Simulation summary

[PET-OMat-S (machine-learned potential)] Ge2Si in P3m1, -0.75% (0001) biaxial strain: volume per atom = 22 Å3/atom
[PBEsol] ordered In0.5Al0.5P0.5Sb0.5 in Pmm2, -3% (001) biaxial strain: volume per atom = 26 Å3/atom
[r2SCAN] W2IrNi in Pmm2: volume per atom = 14 Å3/atom
[r2SCAN] ordered ZnS0.2Se0.8 in R3m, -2.4% (11-20) biaxial strain: volume per atom = 21 Å3/atom
[PBEsol] Pt2CuAl in P4/mmm: volume per atom = 14 Å3/atom
[MEAM (force field)] L12 TiPd3 in Pm-3m, +0.75% (111) biaxial strain: volume per atom = 15 Å3/atom [lab value: unstrained TiPd3 (Pm-3m): volume = 13.94 Å³/atom (diffraction)]
[PBEsol] Mg3ZnNi2In3 in P-62m: volume per atom = 17 Å3/atom
[optPBE-vdW] Ta3InB in Pm-3m: volume per atom = 17 Å3/atom
[PBEsol] SrMg2N2 in P-3m1, -1% (0001) biaxial strain: volume per atom = 14 Å3/atom
[PBEsol] TaRuPtPd in Pmmm: volume per atom = 15 Å3/atom
[HSE06] L12 HfIr3, at a pressure of 2 GPa: volume per atom = 15 Å3/atom [lab value: HfIr3 (Pm-3m) at ambient pressure: volume = 15.13 Å³/atom (diffraction)]
[PET-OMat-S (machine-learned potential)] BaSrPd2Ga2Sn4 in Amm2: volume per atom = 26 Å3/atom
[PBEsol+D3(BJ)] Ba2CdB2O6 in C2/m: volume per atom = 13 Å3/atom
[MACE-MPA-0 (machine-learned potential)] MgCdInBi in Pmmm, uniaxial strain ∥ [001]: -0.8% (remark: doubtful: it relaxed to a cell whose proportions differ from the given one's by over 8%): volume per atom = 26 Å3/atom
[r2SCAN+D3(BJ)] calcium hexafluorotitanate in Fm-3m: volume per atom = 17 Å3/atom [lab value: CaTiF6 (R-3m): volume = 16.99 Å³/atom (diffraction)]
[PET-OMAD-S+D3(BJ) (machine-learned potential)] Lu5YO9 in P3m1 (remark: doubtful: it relaxed to a cell whose proportions differ from the given one's by over 8%): volume per atom = 12 Å3/atom